Simulation summary

formula  space group  system  theory  volume [Å³/atom]  expt.
zirconium tin oxide ZrSn<sub>5</sub>O<sub>3</sub>  P31m, no. 157  -  vdW-DF2  26.6  -
GaSbAs<sub>2</sub>  R-3m, no. 166  -  PET-MAD-S 1.6 (machine-learned potential)  21.5  -
ordered CuAlSe<sub>0.5</sub>S<sub>0.5</sub>Te  C2, no. 5  -  DFT-r2SCAN  23.5  -
aluminum silicide Al<sub>4</sub>Si  I4/m, no. 87  -  MACE-MPA-0 (machine-learned potential)  15.8  -
intermetallic Ir<sub>3</sub>Rh  Pm-3m, no. 221  -  DFT-HSE06  13.8  -
intermetallic BaCu<sub>2</sub>  P6/mmm, no. 191  -  DFT-HSE06  25.8  -
In4Ge2TeS  I-4  -  DFT (LDA)  28.8  -
potassium peroxide  P6<sub>3</sub>/mmc, no. 194  -  DFT-r2SCAN  17.6  KO (Cmce): volume = 19.10 Å³/atom (diffraction)
YP5  P21/m  -0.8% uniaxial strain along [010]  r2SCAN+D3(BJ)-ATM  20.1  -
iodine monobromide  P2<sub>1</sub>/c, no. 14  -  rVV10  36.5  -
Cu2HgSnSe2Te2  Fmm2  -0.5% uniaxial strain along [010]  DFT-r2SCAN  27.4  -
Sr<sub>2</sub>CuO<sub>2</sub>Br  R-3m, no. 166  -  PET-OMAD-S (machine-learned potential)  21.7  volume = 22.21 Å³/atom (diffraction)
intermetallic BaPtSn<sub>2</sub>  R-3m, no. 166  -  DFT (LDA)  26.7  -
lanthanum mercury hafnium antimonide LaHgHfSb<sub>3</sub>  P2<sub>1</sub>/m, no. 11  -  DFT-r2SCAN  27.7  -
WAlSeS<sub>3</sub>  Amm2, no. 38  -  DFT-r2SCAN  19.9  -
ordered Al<sub>0.75</sub>Ga<sub>0.25</sub>As<sub>0.25</sub>Sb<sub>0.75</sub>  Pmm2, no. 25  -  DFT-r2SCAN  27.7  -
tungsten ditelluride  R3m, no. 160  biaxially strained by +1.5% in the (0001) plane  DFT (LDA)  24.6  -
intermetallic WRu<sub>2</sub>  P6<sub>3</sub>/mmc, no. 194  -  DFT-PBEsol  14.1  -
ordered Rb<sub>0.5</sub>K<sub>1.5</sub>Po  P-4m2, no. 115  -  r2SCAN+D3(BJ)-ATM  49.3  -
scandium gallium nitride Sc<sub>5</sub>GaN<sub>6</sub>  P2/m, no. 10  -  DFT (LDA)  10.6  -
hafnium zirconium nitride HfZr<sub>2</sub>N<sub>2</sub>  Immm, no. 71  -  DFT-PBEsol  14.1  -
potassium indium oxide KInO<sub>2</sub>  R-3m, no. 166  -  SCAN  14.4  -
palladium platinum arsenide PdPt<sub>2</sub>As<sub>2</sub>  R-3m, no. 166  -  MS1  17.0  -
ordered Mg<sub>0.2</sub>Zn<sub>0.8</sub>O  I4/mmm, no. 139  biaxially strained by +0.75% in the (100) plane  PET-OMAD-S (machine-learned potential)  9.7  -
intermetallic TiPd<sub>3</sub>Au<sub>2</sub>  Cmmm, no. 65  -  DFT-HSE06  15.7  -
vanadium molybdenum silicide VMoSi<sub>2</sub>  Pmm2, no. 25  -  DFT-r2SCAN  13.9  -
TaNb<sub>2</sub>Se<sub>6</sub>H<sub>3</sub>  Cm, no. 8  -  DFT (LDA)  15.8  -
NbSnS<sub>2</sub>Se<sub>2</sub>  P-6m2, no. 187  at a pressure of 1 GPa  r2SCAN+D3(BJ)  21.6  -
intermetallic Ta<sub>2</sub>Pt<sub>3</sub>  I4/mmm, no. 139  -  PET-OMat-S (machine-learned potential)  16.8  -
MgHg4Se2Te3  I-4m2  -  DFT-PBEsol  31.5  -
ordered Mg<sub>0.75</sub>Zn<sub>0.25</sub>O  R-3m, no. 166  -0.5% uniaxial deformation along [0001]  rigid-ion Morse (force field)  9.4  -
V6CN5  P-3m1  -  DFT-r2SCAN  8.7  -